First-principles data

Task: estimate the PBEsol result for orthorhombic BaSrZr2O6 (Pmm2, No. 25).
Answer: volume per atom 14 Å3/atom

Task: estimate the PET-MAD-S 1.6 (machine-learned potential) result for orthorhombic lead(II) chloride (+0.75% equibiaxial strain in (010)).
Answer: volume per atom 27 Å3/atom
Measurements on unstrained PbCl2 (Pnma) find a volume of 25.91 Å³/atom (diffraction).